First-principles data

- rock-salt SrO [Fm-3m], r2SCAN-optimized structure: RPA E_f -3.03 eV per atom; vs lab value: formation enthalpy = -592 kJ/mol (NaCl type, 298 K)
- chalcopyrite CuFeS2: optB86b-vdW volume per atom 17.6 Å^3/atom; vs lab value: volume = 18.22 Å³/atom (diffraction)
- hexagonal Zr5Ge3 [P6_3/mcm]: SCAN volume per atom 19.7 Å^3/atom
- orthorhombic BaMgF4 [Cmc2_1]: r2SCAN+D3 a-axis length 4.117 Å, b-axis lattice constant 14.371 Å, unit-cell edge length c 5.792 Å; vs lab value: a = 4.121, b = 14.488, c = 5.815 Å (150 K, diffraction, on the paper's own axes)
- tetragonal BiOCl [P4/nmm]: r2SCANh a-axis length 3.882 Å, unit-cell edge length c 7.580 Å; vs lab value: a = 3.891, c = 7.369 Å (tetragonal)
- rhombohedral B4C [R-3m]: RPBE shear modulus of a randomly oriented polycrystal 174 GPa, isotropic modulus of elasticity E 413 GPa, isotropic transverse contraction ratio 0.184, c11 485 GPa, c12 106 GPa, c13 68.1 GPa; vs lab value: shear modulus = 188 GPa (ceramic, hot pressed), Young's modulus = 457 GPa (polycrystal, 295 K, ultrasonic pulse-echo overlap), Poisson's ratio = 0.18 (ceramic, hot-pressed, 99.5% dense)
- tetragonal Tl2TeBr6 [P4/mnc]: HSE06, corrected for spin-orbit coupling E_f -0.60 eV per atom
- hcp Dy: revPBE+D3 P-wave velocity 2.92 km/s, shear-wave speed 1.73 km/s, ΘD 183 K; vs lab value: longitudinal speed of sound = 2960 m/s (hcp, 293 K), transverse speed of sound = 1.7 km/s, Debye temperature = 186 K
- tetragonal spinel Mn3O4: HSEsol c33 181 GPa, c44 56.9 GPa, c66 27.3 GPa
- B2 LuIr: SCAN E_f -1.09 eV per atom; vs lab value: formation enthalpy = -171 kJ/mol (298 K, high temperature calorimetry)
- tetragonal LaCuOTe [P4/nmm]: r2SCAN volume per atom 20.4 Å^3/atom
- cubic Laves phase TaCo2: optB86b-vdW net magnetization 0.20 μ_B/atom